Calculated properties

crystal  space group  case  theory  remark  result  experiment
Cu2Ni3Se8  C2/m, monoclinic  -  r²SCAN  -  total magnetic moment per atom 0.00 Bohr magnetons per atom  -
Mn2TiO4  Pnma  -  r²SCAN+U  -  Λ_50 (r2SCAN+U phonon BTE, 300 K) 9.5 nm; relative weight of four-phonon processes in the scattering of heat-conducting phonons at 300 K (r2SCAN+U Boltzmann transport) 16.9 %; r2SCAN+U lattice thermal conductivity at 300 K for a grain size of 50 nm, normalized to the bulk value 81.8 %  -
Sc3ZnC  Imma  -  r²SCAN  -  phonon-limited resistivity at 300 K along the most conductive direction (r2SCAN, with any spin-orbit correction) 139.00 μΩ-cm  -
ThFe2Ge2  I4/mmm  -  r²SCAN  -  cell volume per atom 17.6 Å³ per atom  -
CaBi4O9  P2/c, monoclinic  -  perturbation theory (r²SCAN)  -  clamped-ion permittivity ε_∞ used for AMSET transport calculations 5.9  -
ordered Ta0.3Nb0.7 (100)  C2/m, monoclinic  -  r²SCAN  -  specific surface energy 2.64 J/m2  -
X2-Y2SiO5  C2/c  -  HSE  -  300 K lattice thermal conductivity (LTC) along a from the Peierls–Boltzmann equation using HSE06 3.92 W/m·K; BTE-calculated LTC along the b axis at 300 K using HSE06 3.97 W/m·K; κ_L,c (300 K, BTE, HSE06) 3.62 W/m·K; Λ_50 at 300 K (phonon BTE, HSE06) 30.2 nm; average isotopically pure lattice thermal conductivity at 300 K (BTE, HSE06) 3.82 W/m·K; four-phonon scattering fraction for heat-carrying phonons at 300 K (BTE, HSE06) 6.9 %  thermal conductivity = 3.5 W/(m K) (polycrystal, 295 K, approximate measured value quoted from Tian 2016), thermal conductivity = 4.4 W/(m K) (295 K)
CaZrGeO5  P-1  -  an optimally tuned hybrid (PBE-based)  -  tuned percentage of short-range HF exchange 25.9 %; spread of the Wannier function used for tuning 1.14 Å²  -
MgZrGa2 (111)  P4/mmm, tetragonal  -  r²SCAN  -  work function φ 4.21 eV  -
La(CN2)F  Cmcm, orthorhombic  -  HSE  -  calculated minimum direct energy gap 3.90 eV  -
Tm2Hg  Pnma, orthorhombic  -  r²SCAN+rVV10  4f moments left out  total magnetic moment per atom 0.00 Bohr magnetons per atom  -
CaHf(BO3)2  R-3, rhombohedral  temperature: 300, mass of: Hf, mass: 118.7  Boltzmann equation in r²SCAN, with Hf's mass set to 118.7  -  relative coherence contribution to the lattice thermal conductivity at 300 K (BTE, r2SCAN, one element's mass changed) 3.67 %; relative weight of four-phonon processes in the scattering of heat-conducting phonons at 300 K after changing the mass of one atomic species (r2SCAN Boltzmann transport) 4.6 %; κ-weighted median phonon MFP at 300 K with mass substitution on one element (Boltzmann transport, r2SCAN meta-GGA) 28.1 nm; a-axis lattice thermal conductivity κ_lat at 300 K with mass substitution on one element (r2SCAN, phonon BTE) 8.44 W/m·K; b-axis lattice thermal conductivity at 300 K (BTE, r2SCAN) with the atomic mass of one element changed 8.44 W/m·K; c-axis lattice thermal conductivity at 300 K from the Boltzmann transport equation in r2SCAN with the atomic mass of one element altered 5.07 W/m·K  -